First-principles data

Crystal	Symmetry	System	Functional	Remark	Result	experiment
Sn2GeSi	P3m1	+3% uniaxial strain along [0001], other dimensions held	PBE	-	electronic DOS in a window of about ±0.2 eV centered on the Fermi energy 0.270 states/eV per atom; uniaxial stress (+ tensile, − compressive) 2.754 GPa	-
LiPdGa2	Fm-3m	under an applied pressure of 5 GPa	LDA	-	average volume per atom 13 Å³ per atom	LiPdGa2 (Fm-3m) at ambient pressure: volume 13.87 Å³/atom (diffraction)
germanium dioxide	P6222	at the lattice parameters of TiO2	PBEsol	doubtful	directional harmonic mean hole mass ⟨1/mh*⟩⁻¹ 4.404 m_e	-
WMoN2	Pnnm	-	PBE	doubtful: the cells may differ in a second way, such as a distortion that only some of them made, so their differences needn't come from the stated change	average volume per atom 10 Å³ per atom	-
antifluorite dicalcium germanide	-	-	revTPSS	-	calculated Eg^dir 0.489 eV	-
Au4PbBi	F-43m	biaxial ε∥ = -0.8%, (001) plane	PBEsol	-	electronic DOS in a window of about ±0.2 eV centered on the Fermi energy 0.363 states/eV per atom	-
Zn3SeTe2	C222	-	TPSS	doubtful: it includes the strain energy of another functional's geometry	ΔEf -0.4 eV atom⁻¹	-
Ba2FeTeO6	P4/mmm	P4/mmm order with 67% unlike pairs	PBEsol	-	ρ_calc 6.744 g cm⁻³; nearest-neighbor distance averaged over all atoms 2.202 Å	-
LaAgOS	P3m1	+1.6% biaxial strain in the (0001) plane, other dimensions held	PBE	-	nearest-neighbor distance averaged over all atoms 2.462 Å; minimum first-shell distance around O 2.462 Å; maximum first-shell bond length around oxygen 2.462 Å	-
NbSn2	Fddd	+1% axial strain along [010] at fixed cross-section	r2SCAN	-	electronic DOS in a window of about ±0.4 eV centered on the Fermi energy 0.475 states/eV per atom	-
TaRhCo2	P4/mmm	-	PBEsol	-	unit-cell parameter a 3.705 Å; cell length c 3.644 Å; ρ_calc 13.34 g cm⁻³; nearest-neighbor distance averaged over all atoms 2.598 Å	-
germanium nitride	I-43d	-	HSE06	-	calculated E_gap 3.0 eV	-